First-principles data

When rhombohedral Ti3SrN4 [R-3m] is calculated with r2SCAN, the formation energy is -1.63 eV per atom.
Measurements on WCa3O6 (P21/c) find a formation enthalpy of -2930 kJ/mol (298 K, thermochemical tables). We ran r2SCAN+U on rhombohedral WCa3O6 [R3] and found that its formation energy is -3.03 eV per atom.
When LiY2AlB8 [Amm2] is calculated with r2SCAN, the formation energy is -0.53 eV per atom.
When hexagonal Ta2P [P6_3/mmc] is calculated with r2SCAN, the formation energy is -0.46 eV per atom.
When hexagonal MoSeS [P6_3mc] is calculated with HSE06+D3, the formation energy is -0.86 eV per atom.
When orthorhombic Pd2H3 [Fdd2] is calculated with r2SCAN, the formation energy is -0.01 eV per atom.
We ran r2SCAN on Ga4Si [I4/m] and found that its formation energy is 0.28 eV per atom.
We ran r2SCAN on CoNiPtSi6 [Imm2] and found that its formation energy is -0.42 eV per atom.
When monoclinic BiSbSe4 [C2/m] is calculated with r2SCAN+rVV10, the formation energy is -0.29 eV per atom.
In the lab, InAs (F-43m) shows a formation enthalpy of -57.74 kJ/mol (298 K). When cubic InAs [F-43m] is calculated with rev-vdW-DF2, the formation energy is -0.21 eV per atom.
When monoclinic Ru2Ba7O12 [P2_1] is calculated with r2SCAN, the formation energy is -2.36 eV per atom.
When orthorhombic ReNbSe4 [Pmma] is calculated with HSE06+D3, the formation energy is -0.81 eV per atom.